When rutile GeO2 is calculated with HSE06, the theoretical widest gap near the Fermi level is 3.548 eV and the theoretical gap between filled and empty levels is 3.548 eV. Experimentally, GeO2 (P42/mnm) has a band gap of 4.68 eV (rutile, 10 K, optical absorption).
We ran PBE on HgCd5S3Se3 [Pm] and found that its mean distance from Se to its 4 nearest neighbours is 2.677 Å.
When KHF2 [I4/mcm] is calculated with RPBE, the formation energy is -2.2 eV/atom. In the lab, it shows a formation enthalpy of -219.98 kcal/mol, or -2.3848 eV/atom (298 K).
We ran PBEsol on a neutral missing strontium atom in Au2SrO4 [I4_1/a] (calculated in a cell of 28 atoms) and found that its net spin moment of the cell is 2.001 μB and its largest spin moment on one atom is 0.129 μB.
When PtCs2F6 [Fm-3m] is calculated with r²SCAN+SOC, the mean electron effective mass is 2.73 m_e.
When the (001) surface of Li2HOI [Pnma] (9.7 Å film) is calculated with PW91 (remark: doubtful: it includes the strain energy of another functional's geometry), the surface energy is 0.2 J/m2.
We ran LDA on Li4SrCTe (11-20) [R3m] (film 10.6 angstroms in thickness) (remark: doubtful: the cells may differ in a second way, such as a distortion that only some of them made, so their differences needn't come from the stated change) and found that its electron affinity is 2.2 eV.
When an ultrathin sheet of GaInSeTe [Cm] (N = 2 layers) is calculated with PET-OMAD-S+D3(BJ) (machine-learned potential), the cleavage energy is 0.8 J/m2.